DFT results

## WN2 (P-3m1)
GGA-PBE results
cell volume per atom: 15.1 Å3/atom
measured: WN2 (R-3m): volume 13.18 Å³/atom (diffraction)